Simulation summary

With EAM (force field), we obtain for L10 NiFe (+0.5% uniaxial strain along [100]) a volume of 10.3 Å³ per atom. Experimentally, unstrained NiFe (P4/mmm) has a volume of 11.49 Å³/atom (diffraction).

With PBEsol, we obtain for YbMn2Sb2 (P-3m1) (-1% biaxial strain in the (0001) plane) a volume of 23.5 Å³ per atom. In the lab, unstrained YbMn2Sb2 (P-3m1) shows a volume of 26.35 Å³/atom (diffraction).